Computed values

| compound | symmetry | system | functional | remark | result | observed |
|---|---|---|---|---|---|---|
| Sc2GaAlO6 | R3 | Zr substituting for Sc (site 2 of 2), 1 in 8 | BLYP | - | total spin moment per cell 0.972 Bohr magnetons; largest single-site spin moment (m_max) 0.134 Bohr magnetons | - |
| WSTe | R3m | two-dimensional crystal, 2 layers | PBE0@PBE | - | computed smallest direct gap 1.732 eV | - |
| TiHfO4 | I-4m2 | (100)-oriented surface, 5.8 Å film | optB88-vdW | - | VBM depth below vacuum 6.89 eV | - |
| GaInNAs | P3m1 | neutral vacant As site, 36-atom cell, from the pure elements | DFT-LDA | doubtful: it includes the strain energy of another functional's geometry | energy of formation 2.11 eV | - |
| hexagonal close-packed Pb | - | - | optB88-vdW | - | V/N 32.7 Å^3/atom | volume = 29.31 Å³/atom (diffraction) |
| Na2ZnGeO4 | C2/m | (010) surface, 4.5 Å film | DFT (PBE) | - | specific surface energy 0.89 J m⁻² | - |
| GeSiC | P3m1 | (11-20)-oriented surface, 9.9 Å film | DFT (PBEsol) | - | E_vac − E_F 4.46 eV | - |
| CrMo3N4 | P-6m2 | (11-20)-oriented surface, 5.6 Å film | r2SCAN meta-GGA | doubtful | density of states within about 0.2 eV of the Fermi energy 0.543 states/eV per atom | - |
| Zr2S3Se | P3m1 | Cl on the S site (site 1 of 3), 1 in 12 | PBE+D3(BJ) | - | cell parameter a 3.642 Å; c lattice constant 11.64 Å; mean distance between the dopant and its 3 nearest neighbours 2.671 Å; volumetric strain based on volume per atom -0.104 % | - |
| anatase-type ZrO2 | - | - | DFT (PBE) | - | computed widest DOS gap near the Fermi level E_F 3.909 eV; computed gap between the highest occupied and lowest unoccupied levels 3.909 eV | ZrO2 (phase not stated): band gap = 5.8 eV |
| LiBiTi2O6 | Pm | neutral O vacancy (next to 2 Ti), 30-atom cell | WC | - | computed widest DOS gap near the Fermi level E_F 1.383 eV; computed gap between the highest occupied and lowest unoccupied levels 1.185 eV | - |
| Ga3InSb4 | P-43m | - | PET-OMat-S+D3(BJ) (machine-learned potential) | - | incompressibility 47 GPa | - |